[DFT (PBE)] MnO (manganese monoxide) (R-3m): lattice constant a = 3.185 Å, lattice constant c = 7.455 Å, density = 5.396 g/cm³, mean distance to the nearest neighbour = 2.219 Å, shortest distance from Mn to its first shell of neighbours = 2.219 Å, longest distance from Mn to its first shell of neighbours = 2.219 Å [measured: a = 4.45 Å (NaCl type, rhombohedrally distorted); MnO (manganosite, periclase group, Fm-3m): density 5.365 g/cm³]
[DFT (r2SCAN)] Al2GaInS5O (P1), +3% biaxial strain in the (001) plane: mean electron mass = 0.22 electron masses
[DFT (PBEsol)] ZnAuMn2 (P4/mmm): energy of formation = 0.10 eV per atom
[PBE+D3(BJ)] Zn2Ge2Se3Te3 (Cm): calculated band gap = 0.00 eV
[DFT-LDA] Zr2LaKO6 (P4/mmm): volume = 13.4 Å³ per atom
[DFT (PBEsol)] SnPbSeTe (P4/mmm), +2% uniaxial strain along [110]: volume = 30.6 Å³ per atom
[DFT (r2SCAN)] TiZrBa2O6 (Pmm2): calculated smallest direct gap = 3.164 eV
[DFT (PBE)] SnSb (tin antimonide) (P4/mmm), -0.75% uniaxial strain along [110] (remark: doubtful): mean Fermi velocity = 11.39 10⁵ m/s
[DFT (PBEsol)] NiAl2 (Immm): density of states within about 0.2 eV of the Fermi level = 0.266 states/eV per atom, mean Fermi velocity = 7.723 10⁵ m/s
[DFT (PBE)] K4CrPtF12 (R-3m): volume = 16.7 Å³ per atom
[DFT-LDA] ScSnSbTe4, sheet: calculated band gap = 0.53 eV
[DFT-LDA] TiGeSi2O8 (P3m1), on the lattice of ZrGeSi2O8: calculated band gap = 3.79 eV
[DFT (PBEsol)] MoZrN2 (P4/mmm): density of states within about 0.2 eV of the Fermi level = 0.629 states/eV per atom, mean Fermi velocity = 5.279 10⁵ m/s, shear modulus (Hill average) = 127.0 GPa, Young's modulus (Hill average) = 334.7 GPa, elastic constant C11 = 468.1 GPa, elastic constant C12 = 329.2 GPa
[DFT (PBE)] Ni4PdCo2 (R-3m), +1.2% biaxial strain in the (0001) plane: volume = 11.9 Å³ per atom
[DFT (PBEsol)] In4N3As (Pmm2): energy of formation = 0.05 eV per atom
[DFT (PBE)] SiGeO4 (P2_1), +1.5% biaxial strain in the (001) plane: lattice constant a = 5.116 Å, lattice constant b = 8.664 Å, lattice constant c = 5.144 Å, density = 2.766 g/cm³, mean distance to the nearest neighbour = 1.648 Å, shortest distance from Si to its first shell of neighbours = 1.617 Å
[hybrid DFT (HSE06)] In2CaTe4 (I-4): calculated band gap = 1.73 eV
[DFT (PBE)] rhombohedral BiAlO3 (R3c), +1.8% shear strain between [0001] and [1-100] (remark: doubtful): hole mass (harmonic mean over directions) = 1.944 m_e
[PET-OMat-S (machine-learned potential)] NbTiO4 (Cmmm): lowest optical phonon at the zone centre (negative if imaginary) = 81.39 cm⁻¹
[DFT (r2SCAN)] NbZrHfN3 (I4mm), +2% biaxial strain in the (110) plane, other dimensions held: calculated band gap = 0.00 eV
[DFT (r2SCAN)] ZrN (zirconium mononitride) (P6_3/mmc), +1% uniaxial strain along [0001]: volume = 12.6 Å³ per atom [measured: unstrained ZrN (Fm-3m): volume 11.99 Å³/atom (diffraction)]
[DFT (PBEsol)] Zn3BeTe4 (P3m1), +5.4% shear strain between [1-100] and [0001]: mean distance to the nearest neighbour = 2.547 Å, shortest distance from Be to its first shell of neighbours = 2.445 Å, longest distance from Be to its first shell of neighbours = 2.540 Å
[PET-OMat-S (machine-learned potential)] Na3Cd (Fm-3m): volume = 30.6 Å³ per atom
[DFT (PBEsol)] VN (vanadium mononitride) (P6_3mc): elastic Debye temperature = 527.9 K [measured: VN (NaCl type, Fm-3m): Debye temperature 527 K (298 K, diffraction, X-ray Debye-Waller factors)]